Benchmark for NpCl3 (P63/m)

Lattice constant a: calculated: GGA-PBEsol 7.291 Å | lab: 7.42 Å (Y(OH)3 type)
Lattice constant c: calculated: GGA-PBEsol 4.212 Å | lab: 4.282 Å (hexagonal); 4.27 Å (hexagonal)
Density: calculated: r²SCAN+U 5.47 g/cm³; GGA-PBEsol 5.881 g/cm³; r²SCAN+rVV10 5.65 g/cm³ | lab: 5.58 g/cm³ (given as specific gravity); 5.6 g/cm³ (298 K); 5.56 g/cm³ (hexagonal)
Formation energy: calculated: r²SCAN+U -2.461 eV/atom; r²SCAN -2.457 eV/atom; GGA-PBEsol -1.711 eV/atom; PET-OMat-S+D3(BJ) (machine-learned potential) -1.973 eV/atom; N12 -1.842 eV/atom; r²SCAN+rVV10 -2.534 eV/atom; SevenNet-0+D3(BJ) (machine-learned potential) -1.797 eV/atom | lab: -904 kJ/mol, or -2.34 eV/atom (formation enthalpy, hexagonal, 298 K); -904.3 kJ/mol, or -2.343 eV/atom (formation enthalpy, 298 K); -896.8 kJ/mol, or -2.3237 eV/atom (formation enthalpy, single crystal, 298 K)
Volume: calculated: HSE 25.73 Å³/atom; SevenNet-0+D3(BJ) (machine-learned potential) 24.18 Å³/atom; AM05+U 25.5 Å³/atom; r²SCAN 25.62 Å³/atom; GGA-PBEsol 24.24 Å³/atom; SevenNet-l3i5 (machine-learned potential) 25.7 Å³/atom; MACE-MPA-0 (machine-learned potential) 25.9 Å³/atom; N12 25.11 Å³/atom; r²SCAN+U 26.04 Å³/atom; r²SCAN+rVV10 25.24 Å³/atom; MS0 25.08 Å³/atom; HISS 25.79 Å³/atom; PET-OMat-S+D3(BJ) (machine-learned potential) 24.52 Å³/atom; PBEsol+U 24.98 Å³/atom | lab: 25.36 Å³/atom (diffraction)